First-principles data

| Crystal | Space group | System | experiment | Method | Result |
|---|---|---|---|---|---|
| Ba3SiO | Imma | under an applied pressure of 6 GPa | Ba3SiO (orthorhombic inverse perovskite, Pnma) at ambient pressure: band gap 0.62 eV (ceramic, 300 K, diffuse reflectance) | r2SCANh | theoretical band gap 0.40 eV |
| Y4O | Pm-3m | - | - | PBEsol | bulk modulus 66 GPa |